Computed values

Compound; Symmetry; Case; measured; Method; Remark; Result
orthorhombic Cd3Be2Se4Te; #44; -; -; HSE06 hybrid DFT; -; computed direct gap Eg,dir 1.588 eV
monoclinic MgCd2Zn2O5; #8; -; -; HSE06 hybrid DFT; -; "computed direct gap Eg,dir 1.940 eV; orientationally averaged effective hole mass (harmonic average) 0.729 m0"
triclinic Sn2SSe3; #2; -; -; TASK; -; computed direct gap Eg,dir 1.335 eV
trigonal SnHg4S5; #156; -; -; HSE06 hybrid DFT; doubtful; computed direct gap Eg,dir 0.465 eV
monoclinic Se; #15; -; Se (P3221): smallest direct gap = 1.95 eV (at an unstated temperature); LC-ωPBE; doubtful: the cell may not be fully relaxed; computed direct gap Eg,dir 6.783 eV
orthorhombic V2MoO8; #35; -; -; PBEsol0; -; "computed direct gap Eg,dir 3.244 eV; optical transition energy (median) 6.824 eV"
orthorhombic Rb2SiSb2; #72; -; -; BEEF-vdW; -; computed direct gap Eg,dir 0.799 eV
orthorhombic HfPtO4; #65; -; -; QSGW; -; computed direct gap Eg,dir 2.942 eV
monoclinic GeCl3F3Si; #12; at 2 GPa; -; LC-ωPBE; -; computed direct gap Eg,dir 11.93 eV
KHCl2; P21/m; -; -; rev-vdW-DF2; -; computed direct gap Eg,dir 5.159 eV
InGa4N5; Cm; at 6 GPa; In0.20Ga0.80N (alloy, P63mc): band gap = 2.4 eV (film, 298 K, n-type, corrected for Fermi energy using interpolated electron mass, resonant Raman scattering); SCAN0; -; computed direct gap Eg,dir 3.271 eV
hexagonal Mg2LaZnP3; #194; -; -; HSEsol; -; computed direct gap Eg,dir 1.997 eV
monoclinic In5AlGa2PAs7; #6; -4.5% biaxial strain in the (100) plane, other dimensions held; -; r2SCAN meta-GGA; -; computed direct gap Eg,dir 0.768 eV
monoclinic LaLuH2O2S2; #6; -; -; r2SCAN0; -; computed direct gap Eg,dir 4.938 eV
cubic YGaO3; #221; on the lattice of LaGaO3; -; LDA (VWN); -; computed direct gap Eg,dir 3.307 eV
monoclinic RbNbCl6; #12; on the lattice of RbVCl6; -; DFT (PBEsol); -; computed direct gap Eg,dir 1.953 eV
W3S2Se2Te2; P3m1; at 1.5 GPa; -; GW (G0W0 from HSE06); doubtful: the step to a band edge, which was taken from another method's bands, may not hold here; computed direct gap Eg,dir 2.134 eV
orthorhombic Mg2MoO5; #63; at 10 GPa; -; HSE06 hybrid DFT; -; computed direct gap Eg,dir 3.475 eV
cubic PbSe; #217; -; PbSe (rocksalt, Fm-3m): smallest direct gap = 0.29 eV (300 K, direct); HSEsol; -; "computed direct gap Eg,dir 2.738 eV; optical transition energy (median) 5.230 eV"
monoclinic SnGeBi4Te8; #12; -; -; r2SCAN+rVV10; -; computed direct gap Eg,dir 0.744 eV
rhombohedral CdZrO3; #148; on the lattice of NiZrO3; -; HSE12s; -; computed direct gap Eg,dir 6.048 eV
monoclinic BaPb5O6; #12; -; -; HSE06 hybrid DFT; -; "computed direct gap Eg,dir 1.774 eV; orientationally averaged effective hole mass (harmonic average) 0.716 m0"
monoclinic Na2CdPbO4; #10; -; -; BEEF-vdW; -; computed direct gap Eg,dir 0.570 eV
rhombohedral Mg4ZnS5; #160; +0.75% uniaxial strain along [11-20]; -; HSE06 hybrid DFT; -; "computed direct gap Eg,dir 3.866 eV; E_strain 0.227 meV per atom; uniaxial tensile stress (negative in compression) 0.474 GPa"
orthorhombic Ca2Ga2O5; #46; +1.2% uniaxial strain along [010]; -; HSE06 hybrid DFT; -; "computed direct gap Eg,dir 3.885 eV; optical transition energy (median) 10.86 eV"
BaCaSn2O6; R32; -; -; LC-ωPBE; -; computed direct gap Eg,dir 8.948 eV
chalcopyrite CdSiAs2; I-42d; -; band gap = 1.55 eV (chalcopyrite, 298 K, direct); TASK; -; computed direct gap Eg,dir 1.759 eV
Cu4Zn2SnGeSe8; C2; at 1 GPa; -; TPSSh; -; computed direct gap Eg,dir 0.759 eV
monoclinic ferrocene (C10H10Fe); -; at 2 GPa; -; GW (G0W0 from HSE06); -; computed direct gap Eg,dir 5.260 eV
CH4N2Se; P-421m; +3% biaxial strain in the (001) plane; -; DD-r2SCANH; -; computed direct gap Eg,dir 6.657 eV
rhombohedral Au3VSSe3; #160; -; -; HSE12s; -; "computed direct gap Eg,dir 1.639 eV; orientationally averaged effective hole mass (harmonic average) 0.421 m0; Hill shear modulus 15.46 GPa; E_Hill 40.04 GPa; C11 50.86 GPa; C12 20.91 GPa"
CuAu-type CuInS2; -; -; CuInS2 (chalcopyrite, I-42d): band gap = 1.53 eV; evGW0@r2SCAN; -; "computed direct gap Eg,dir 0.547 eV; optical transition energy (median) 4.922 eV"